Simulation summary

Li8Cu8B9C30N9I16 (P2, No. 3), gap: HSE06, wavelength: 589, thickness: 500
functional: r2SCAN+rVV10 with independent particles and HSE06's gap, where absorption reaches 1 per μm
photon energy at α = 1 × 10⁴ cm⁻¹: 0.92 eV

AgZn3 (Pnma)
functional: r2SCAN, quasi-harmonic to first order
r²SCAN orientation-averaged coefficient of linear thermal expansion at 300 K: 23.7 ppm/K
mode-averaged Grüneisen parameter at 300 K calculated with the r²SCAN functional: 2.52
r2SCAN thermal pressure coefficient at 300 K: 6.80 MPa/K

ordered Mg0.75Hg0.25Se (P-43m, No. 215)
functional: DFT (r2SCAN)
volume: 26.9 Å³ per atom

ordered Mg2.75Hg0.25As2 (C2, No. 5), temperature: 300
functional: Boltzmann equation in r2SCAN+rVV10
average lattice thermal conductivity at 300 K from the Boltzmann transport equation with r2SCAN: 1.07 W/(m·K)
mean relative phonon linewidth at 300 K (dispersion-corrected r2SCAN): 2.1 %
proportion of κ_lat due to interband phonon tunnelling at 300 K (r2SCAN with vdW interactions): 32 %

YAsO3 (P2_1/c, No. 14)
functional: r2SCAN+rVV10
pressure derivative of the average refractive index (dn/dP): 4.95 10⁻³ per GPa
stress-optical constant C_max: 7.65 per TPa
max. AOFM for longitudinal acoustic waves: 3.49 10⁻¹⁵ s³/kg
maximum Brillouin figure of merit n⁷p²/(ρv): 255 10⁻⁹ m² s/kg

(12-32) Ca2Mg2Cu6Zn9 surface (R-3m, No. 166)
functional: DFT (r2SCAN)
surface formation energy: 1.15 J/m^2

Ni4Zn3Al (I4/mmm, No. 139), spin-orbit: if heavy
functional: DFT (r2SCAN)
phonon-limited resistivity at 300 K along the most conductive direction (r2SCAN, with any spin-orbit correction): 3.18 micro-ohm cm
resistivity anisotropy ρ_max/ρ_min (r2SCAN, with any spin-orbit correction): 1.99
Ziman resistivity ρ_e-ph at T = 77 K (r²SCAN plus SOC correction, if any): 0.67 micro-ohm cm
d ln ρ_e-ph/dT at T = 300 K (r2SCAN, SOC-corrected where applicable): 0.370 % per K
electron transport relaxation time τ_tr at 300 K (Drude model, r2SCAN, incl. any SOC correction): 26.4 fs
plasma frequency (r2SCAN, with any SOC correction): 6.24 eV

Al6WO12 (P1, No. 1)
functional: hybrid DFT (HSE06)
calculated E_g (direct): 4.33 eV
calculated E_g (with SOC): 4.21 eV
mass per unit volume: 5.07 g/cc
decomposition energy (negative if stable): 87 meV/atom

CsInSb2As2 (C2), temperature: 600, bands: hse06, carriers: electrons, doping: 19
functional: AMSET without the carriers' screening of phonons (r2SCAN's bands fitted to HSE06's, with spin-orbit coupling)
electron mobility at 600 K (AMSET): 36 cm² V⁻¹ s⁻¹
electron mobility μ_e at 600 K along the second-highest-mobility axis (AMSET): 45 cm² V⁻¹ s⁻¹
fraction of electron scattering due to polar phonons in the pure crystal at 600 K: 93 %
polar optical phonon scattering rate of electrons in the pure crystal at 600 K: 112.4 per ps
AMSET-calculated mobility at 600 K for an electron concentration of 10¹⁹ cm⁻³: 29 cm² V⁻¹ s⁻¹
σ (AMSET, n_e = 10¹⁹ cm⁻³, T = 600 K): 47 S/cm

(10-1) Sc6GeSe5 surface (C2/m, No. 12)
functional: DFT (r2SCAN)
surface formation energy: 0.60 J/m^2

Ti (R-3m, No. 166), spin-orbit: if heavy
functional: anisotropic Eliashberg theory in r2SCAN
superconducting transition temperature from anisotropic Eliashberg theory in r2SCAN, including any correction for spin-orbit coupling: 9.4 K

GeVO4F (P21/m)
functional: DD-r2SCANH with spin-orbit coupling
calculated band gap: 5.27 eV

LiAlO2 (Pnma)
functional: r2SCAN+rVV10
mass per unit volume: 3.57 g/cc
decomposition energy (negative if stable): 42 meV/atom
energy of cohesion: 5.74 eV per atom
experimental value: LiAlO2 (phase not stated): density = 2.554 g/cm³

PbBiCrTiO6 (R3, No. 146)
functional: r2SCAN+U
remark: with spin-orbit coupling
decomposition energy (negative if stable): 47 meV/atom

Tb2Fe17C (C2/m)
functional: DFT (r2SCAN)
heat of formation: -0.02 eV per atom

VS3 (P1, No. 1)
functional: DFT (r2SCAN)
mass per unit volume: 2.75 g/cc
decomposition energy (negative if stable): 41 meV/atom
energy of cohesion: 4.15 eV per atom

RbZnBrCl2 (Pnma)
functional: DFT (r2SCAN)
mass per unit volume: 3.30 g/cc
decomposition energy (negative if stable): 22 meV/atom
energy of cohesion: 2.88 eV per atom

Ba2HgGe (Fm-3m, No. 225)
functional: DFT (r2SCAN)
shear modulus: 20 GPa
Young's modulus E: 50 GPa

ordered In0.5Ga0.5Te (I4/mcm, No. 140)
functional: HSEsol
mass per unit volume: 6.29 g/cc
decomposition energy (negative if stable): 76 meV/atom

(107) ScNb13N surface (P4/mmm, No. 123)
functional: DFT (r2SCAN)
surface formation energy: 2.25 J/m^2

Al4Rh2O9 (C2/m, No. 12)
functional: hybrid DFT (HSE06)
net spin moment: 0.00 μ_B/atom

ZrTiS3 (R-3, No. 148)
functional: DFT (LDA)
mass per unit volume: 4.22 g/cc
decomposition energy (negative if stable): 70 meV/atom
total DOS at the Fermi energy: 0.49 per eV per atom

rosiaite-type CaSb2O6
functional: DFT (r2SCAN)
mass per unit volume: 5.23 g/cc
decomposition energy (negative if stable): -78 meV/atom
energy of cohesion: 4.76 eV per atom

(210) MgZrRhGa surface (F-43m, No. 216)
functional: DFT (r2SCAN)
surface formation energy: 1.52 J/m^2

SnS (P4_12_12, No. 92)
functional: r2SCAN+rVV10
net spin moment: 0.00 μ_B/atom

HfNbV3Mo (R3m, No. 160), spin-orbit: if heavy
functional: derived from Eliashberg theory (on r2SCAN's linear response, with PBEsol's spin-orbit correction)
thermodynamic critical magnetic field at 0 K: 132 mT

Sr8BiSb3Se2 (C2, No. 5)
functional: G0W0 with spin-orbit coupling
calculated band gap: 1.84 eV

Ga3AlN4 (Pmn21)
functional: an optimally tuned hybrid (PBE-based, with a spin-orbit correction)
calculated difference between the minimum direct gap and the fundamental gap with the optimally tuned hybrid functional: 0.00 eV

InAlO3 (R-3, No. 148)
functional: G0W0 from r2SCAN, with spin-orbit coupling where it matters, at 300 K
m*_DOS (holes, G0W0): 8.20 mₑ

Lu3InO6 (R-3, No. 148), wavelength: 193, thickness: 1200, diameter: 40, bias: 3, gap: HSE06, bands: semilocal
functional: HSE06, with r2SCAN's spin-orbit correction
calculated band gap energy E_g of the photodiode material: 4.81 eV

PdSiSe (Pca2_1, No. 29)
functional: Meep, on r2SCAN+rVV10 with the gap of HSE06
extinction ratio of the wire-grid polarizer at 365 nm: 43.6 dB
transmittance of the wire-grid polarizer at 365 nm: 62 %

LuB12 (Fm-3m)
functional: DFT (r2SCAN)
bulk modulus B_0: 225 GPa
experimental value: bulk modulus = 224.9 GPa (experimental value quoted from Czopnik et al.)